Task: estimate the r2SCAN result for rhombohedral LiBa2Au intermetallic [R3m, No. 160].
Answer: net magnetic moment μ 0.0 μB per atom

Task: estimate the HSE06 result for orthorhombic LiMgPO4 [Pna21, No. 33].
Answer: computed electronic band gap 7.2 eV

Q: What does scattering in proportion to the density of states in r2SCAN with spin-orbit coupling give for rhombohedral NaGeAs [R3m, No. 160] (temperature: 900)?
A: The thermoelectric power of the undoped compound at 900 K, with relaxation time inversely proportional to the density of states is -154 uV/K.

Q: What does r2SCAN give for monoclinic thallium silver titanium telluride TlAgTiTe3 [P21/m, No. 11]?
A: The volume is 29 Å³/atom.

Q: What does r2SCAN, harmonic give for monoclinic sodium zinc nickel oxide Na2ZnNiO4 [P2/c, No. 13]?
A: The lowest optical phonon frequency ω_opt(Γ) in r2SCAN (< 0 if imaginary) is 132 1/cm, the r2SCAN maximum zone-center phonon frequency without the nonanalytic correction is 584 1/cm, the lowest wavenumber of the cell-doubling phonons calculated with r2SCAN (negative if imaginary) is 85 1/cm, the r2SCAN most negative phonon frequency (0 if no imaginary modes) is 0 1/cm, the highest lattice vibrational frequency from the r2SCAN meta-GGA is 623 1/cm and the ⟨ω_ph⟩ (r2SCAN) is 344 1/cm.

Q: What does r2SCAN give for AlB2-type ThAl2?
A: The width of the energy window where the principal components of Re ε differ in sign is 0.00 eV, the C* is 4, the CIE 1976 lightness (L*) is 80, the redness (a*) is 3, the colour coordinate b* is -3 and the lowest of the three principal plasma energies is 2.03 eV.

Task: estimate the a learned potential, quasi-harmonic to first order, on a structure that the potential relaxed and DFT didn't result for cubic La7Lu intermetallic [Fm-3m, No. 225].
Answer: direction-averaged linear CTE at 300 K (MLIP) 6.6 ppm/K, MLIP-predicted mean CLTE, 300 K to 1000 K 6.7 ppm/K, Grüneisen γ (300 K, ML potential) 0.54, thermal pressure coefficient αK_T at 300 K (MLIP) 0.61 MPa/K, linear thermal expansion coefficient along the a axis at 300 K from a machine-learning potential 6.6 ppm/K and b-axis CTE at 300 K (ML potential) 6.6 ppm/K

Q: What does r2SCAN give for trigonal thallium strontium fluoride Tl2SrF4 [P-3m1, No. 164]?
A: The heat of formation is -2.9 eV per atom.

Task: estimate the r2SCAN result for Ta2NiH2 [I4cm] (no spin).
Answer: volume 10 Å³/atom

Task: estimate the PBEsol, harmonic result for orthorhombic rubidium sodium arsenide Rb2NaAs [Cmcm, No. 63] (element: Na).
Answer: DFT-PBEsol per-axis ⟨u²⟩^(1/2) of Na at T = 298 K 0.209 Å

Q: What does PBEsol give for rhombohedral lithium barium tantalum oxide LiBa4Ta3O12 [R3m, No. 160]?
A: The volume is 14 Å³/atom.
Experimentally, LiBa4Ta3O12 (P63mc) has a volume of 13.91 Å³/atom (diffraction).

Q: What does r2SCAN give for B2 NbRu [Pm-3m]?
A: The net magnetic moment μ is 0.2 μB per atom.

Task: estimate the r2SCAN result for A-La2O3.
Answer: electronic contribution to the dielectric constant 4.45, min ω_opt(Γ) 102 1/cm, highest phonon frequency at Γ with the non-analytical term correction 558 1/cm and mean polar phonon frequency 195 1/cm
Experiment gives it an electronic permittivity of 4 (from refractive index squared).

Task: estimate the r2SCAN result for half-Heusler VRuSb.
Answer: density 8.39 g cm⁻³, formation energy with respect to competing phases 14 meV per atom and cohesive energy (E_coh) 4.82 eV per atom

Task: estimate the r2SCAN result for Mg3NiPt2Sn3 [P-62m].
Answer: solar absorptivity of a planar surface 35 %, negative of the ratio of the real to the imaginary part of the permittivity at 633 nm 0.39, spectral reflectance at 633 nm 60 %, visible light transmission (VLT) at 10 nm film thickness 25 %, difference in %R between polarizations (λ = 633 nm) 20 points and mean interband contribution to Im ε between 800 and 2500 nm 41.0

Q: What does r2SCAN give for Sr3V2O8 [R-3m]?
A: The computed electronic band gap is 4.1 eV.
In the lab, Sr3V2O8 (R-3m) shows a band gap of 3.45 eV (powder, 295 K, UV-visible diffuse reflectance).

Task: estimate the HSE06 result for monoclinic mercury tin bromide Hg2SnBr6 [C2/m, No. 12].
Answer: computed min. direct gap 2.24 eV and bandgap calculated with spin–orbit coupling (SOC) 2.07 eV

Q: What does r2SCAN with spin-orbit coupling give for defect chalcopyrite HgIn2Te4?
A: The r2SCAN+SOC band gap is 0.73 eV.
When it is measured, the band gap is 0.86 eV (defect chalcopyrite, 298 K, structure assignment uncertain).

Task: estimate the r2SCAN+D4 result for trigonal bismuth aluminum telluride BiAl2Te2 [P-3m1, No. 164].
Answer: computed electronic band gap 0.1 eV

Q: What does r2SCAN+D4 give for trigonal Mo2AsTeSe3 [P-3m1, No. 164]?
A: The electron density-of-states effective mass is 3.81 m_0, the minimum CB to CB+1 separation ΔE_min around the CBM is 0.00 eV, the electron effective mass in the lightest direction is 0.59 m_0, the energy separation to the next conduction band at the CBM is 0.00 eV, the density of states effective mass of holes m_dh is 1.49 m_0 and the minimum VB1–VB2 splitting over states near the VBM is 0.00 eV.

Task: estimate the r2SCAN result for orthorhombic LaGeH [Cmcm, No. 63].
Answer: heat of formation -0.9 eV per atom

Task: estimate the r2SCAN result for tetragonal Ca4MgHg5 intermetallic [P4/mmm, No. 123].
Answer: solar absorptivity of a planar surface 22 %, negative of the ratio of the real to the imaginary part of the permittivity at 555 nm 1.63, spectral reflectance at 555 nm 73 %, visible light transmission (VLT) at 10 nm film thickness 49 %, difference in %R between polarizations (λ = 555 nm) 5 points and second-highest principal plasma energy divided by the highest 1

Q: What does PBEsol, of the electrons alone give for tetragonal AgZnPO4 [I-4, No. 82]?
A: The index of refraction (n) is 1.832 and the n_max − n_min is 0.062.

Q: What does an independent-particle absorption spectrum (r2SCAN+rVV10, shifted to HSE06's gap) give for orthorhombic Cu3PSe4 [Pmn21, No. 31]?
A: The electronic contribution to the relative permittivity at the independent-particle level is 10.42, the long-wavelength birefringence in the independent-particle approximation is 0.053, the static refractive index in the independent-particle approximation is 3.23, the spread in the absorption edge across light polarizations is 0.19 eV and the computed optical absorption edge minus bandgap is 0.07 eV.